Calculated properties

r2SCAN gives the sodium scandium fluoride NaScF4 [I4_1/a, #88] a mean atomic volume of 12 A^3/atom. When NaScF4 (P31) is measured, the volume is 12.50 Å³/atom (293 K, diffraction). r2SCAN predicts that ordered W0.5Mo0.5O3 [P1, #1] (non-spin-polarized) has a calculated density of 5.79 g/cc and a cohesive energy per atom of 6.00 eV per atom. r2SCAN gives Ag1 F20 Li3 Te4 [I-4, #82] an ion-clamped dielectric constant (r²SCAN) of 2.39. r2SCAN+rVV10 predicts that the Cs-Pd-Bi compound Cs2PdBi2 [Cmcm, #63] has a mean atomic volume of 40 A^3/atom. r2SCAN predicts that Ba1 Br2 F2 Sr1 [P4mm, #99] has a ΔEf of -3.4 eV per atom. r2SCAN gives CoGeS3 [P42/mcm] a calculated density of 3.51 g/cc, an energy relative to competing phases of 36 meV/atom and a cohesive energy per atom of 3.92 eV per atom. r2SCAN+rVV10 gives the sodium barium arsenide NaBaAs [Pnma, #62] a static relative permittivity of 18. r2SCAN predicts that Al3 B1 C3 [P6_3/mmc, #194] has a calculated density of 2.67 g/cc, an energy relative to competing phases of 6 meV/atom and a cohesive energy per atom of 5.90 eV per atom. In experiments on Al3 B1 C3 (phase not stated), the density is 2.58 g/cm³ (ceramic). r2SCAN+U predicts that the nickel oxide Ni9O10 [P-1, #2] has a maximum local moment m_max of 1.67 μB, an absolute value of the spin polarization at EF of 100 % and an energy of the lowest non-ferromagnetic order relative to the ferromagnetic state of -44 meV per magnetic atom. r2SCAN gives the lithium manganese oxide Li8MnO6 [R-3, #148] a magnetic moment of 0.0 μB/atom. PBE predicts that Ge1 Hf3 O8 [P1, #1] has a ΔEf of -3.0 eV per atom. PBE predicts that the rubidium manganese vanadium sulfide RbMnVS4 [I-4, #82] has a maximum local moment m_max of 3.67 μB, a magnetic polarization J of 0.00 T and an energy of the lowest non-ferromagnetic order relative to the ferromagnetic state of -10.8 meV per magnetic atom. HSE06 predicts that the barium calcium antimonide BaCa2Sb2 [I4/mmm, #139] has a computed minimum direct energy gap of 0.61 eV. r2SCAN+U predicts that the manganese titanium ruthenium oxide Mn2TiRuO6 [R3, #146] has a maximum local moment m_max of 4.04 μB, a magnetic polarization J of 0.86 T and an energy of the lowest non-ferromagnetic order relative to the ferromagnetic state of 24 meV per magnetic atom. r2SCAN+U predicts that the lithium cobalt technetium oxide Li2CoTcO4 [P-1, #2] has a magnetic moment of 0.4 μB/atom. r2SCAN predicts that W8Re3C6 [P-3m1] has a mean atomic volume of 12 A^3/atom. r2SCAN gives the titanium nitride Ti4N5 [Cmcm, #63] a ΔEf of -1.7 eV per atom. r2SCAN gives the nickel oxide Ni5O8 [R-3m, #166] a maximum local moment m_max of 1.68 μB, a magnetic polarization J of 0.37 T, an absolute value of the spin polarization at EF of 100 % and an energy of the lowest non-ferromagnetic order relative to the ferromagnetic state of 20 meV per magnetic atom. r2SCANh gives Ag1 Cl1 Co1 Se1 [I2_12_12_1, #24] a ΔEf of -0.6 eV per atom. PBE gives TiSnO3 [R-3] a calculated density of 3.94 g/cc, an energy relative to competing phases of -9 meV/atom and a cohesive energy per atom of 5.91 eV per atom. r2SCAN gives Cs1 F3 N1 Nb1 [C2/m, #12] a calculated density of 4.43 g/cc, an energy relative to competing phases of -23 meV/atom and a cohesive energy per atom of 5.17 eV per atom. r2SCAN predicts that HfAuAl [P4122] has a calculated density of 12.68 g/cc, a cohesive energy per atom of 5.02 eV per atom and a DOS at EF of 0.50 per eV per atom. PBE gives the Fe-Co compound FeCo [P6_3/mmc, #194] a ΔEf of 0.1 eV per atom. r2SCAN predicts that the Mn-Fe-Al compound Mn2Fe5Al [P4/mmm, #123] has a magnetic moment of 2.5 μB/atom. HSEsol gives B6 Cu1 Si1 [Pbcn, #60] a mean atomic volume of 9 A^3/atom. r2SCAN gives Zn2Mn7S9 [P3m1] a magnetic moment of 0.0 μB/atom. PBE predicts that rock-salt TaN has a magnetic moment of 0.0 μB/atom. HSEsol gives the magnesium aluminum telluride MgAl2Te4 [I-42m, #121] a mean atomic volume of 31 A^3/atom. r2SCAN+rVV10 predicts that CsZnSb [P-6m2] has a compression modulus of 29 GPa. r2SCAN predicts that the scandium uranium oxide ScUO4 [I4/mcm, #140] (remark: the magnetic order is undecided) has a maximum local moment m_max of 0.88 μB, a magnetic polarization J of 0.16 T and an energy of the lowest non-ferromagnetic order relative to the ferromagnetic state of 0.0 meV per magnetic atom. PBE gives Br3 Rh1 Te6 [R-3c, #167] (non-spin-polarized) a computed minimum direct energy gap of 0.26 eV. r2SCAN gives β-CrO(OH) [Pmn2_1, #31] a ΔEf of -1.9 eV per atom. In the lab, Cr2O3(H2O) (phase not stated) shows a formation enthalpy of -360 kcal/mol, or -1.95 eV/atom (298 K).